How well do first-principles methods describe VRu (P4/mmm)?

Volume. Calculations give 13.18 Å³/atom with revTPSS, 13.09 Å³/atom with HISS+SOC, 13.58 Å³/atom with PET-OMat-S (machine-learned potential), 13.32 Å³/atom with r²SCAN, 13.39 Å³/atom with rMS-RPBEl, 13.11 Å³/atom with GGA-PBEsol, 13.09 Å³/atom with HSE and 12.81 Å³/atom with LDA. Measurements give 13.55 Å³/atom (diffraction) and 13.54 Å³/atom (diffraction).

Lattice constant a. Calculations give 2.981 Å with r²SCAN. In the lab it is 2.96 Å (diffraction).

Lattice constant c. Calculations give 2.997 Å with r²SCAN. Measurements give 3.09 Å (tetragonally distorted CsCl type) and 3.126 Å (diffraction).